{"compound": "Ni₃O₆Te", "space_group": "R3, no. 146", "method": "DFT-r2SCAN", "maximum atom-resolved spin moment [Bohr magnetons]": 1.620, "experiment": "ordered moment = 1.93 μB (for Ni, 1.5 K, neutron powder diffraction)"}
{"compound": "In3Ga2AlP6", "space_group": "Cm", "method": "MACE-MPA-0 (machine-learned potential)", "Voigt–Reuss–Hill shear modulus [GPa]": 36.16, "VRH Young's modulus [GPa]": 93.75, "Poisson's ratio (Hill)": 0.296, "Vickers hardness (empirical model) [GPa]": 5.461, "longitudinal wave velocity of the polycrystalline aggregate [km s⁻¹]": 5.541, "aggregate shear-wave velocity VS [km s⁻¹]": 2.982}
{"compound": "GaSe", "system": "sheet, +1.6% biaxial strain in its plane", "method": "PBE0@PBE", "calculated VBM–CBM gap [eV]": 3.25}
{"compound": "PdPtSn₂", "space_group": "Pmn2₁, no. 31", "system": "under +1.5% shear between [010] and [100]", "method": "rSCAN", "DOS near EF (about ±0.2 eV) [states/eV per atom]": 0.232}
{"compound": "Mo₃ReS₈", "space_group": "Imm2, no. 44", "system": "+2.4% uniaxial strain parallel to [100]", "method": "GFN1-xTB (tight binding)", "remark": "doubtful: it relaxed to a cell whose proportions differ from the given one's by over 8%", "calculated VBM–CBM gap [eV]": 0.00}
{"compound": "NaHTeO4", "space_group": "P21/c", "method": "DFT-r2SCAN", "mean distance d_avg of the 4 nearest atoms from the Te site [Å]": 1.834}
{"compound": "Au₃Cd₂Pd₂Si₃", "space_group": "P2/m, no. 10", "system": "in the unit cell of Pd₂Au₃In₂Si₃", "method": "DFT-PBEsol", "remark": "doubtful", "DOS near EF (about ±0.2 eV) [states/eV per atom]": 0.365}
{"compound": "HfO₄Zr", "space_group": "Pc, no. 7", "system": "+1% uniaxial strain parallel to [100]", "method": "DFT-PBE", "lattice parameter a [Å]": 5.227, "b-axis lattice constant [Å]": 5.209, "c [Å]": 5.361, "crystal density [g cm⁻³]": 7.711, "average nearest-neighbor distance [Å]": 2.094, "shortest bond length from Zr to its first coordination sphere [Å]": 2.058}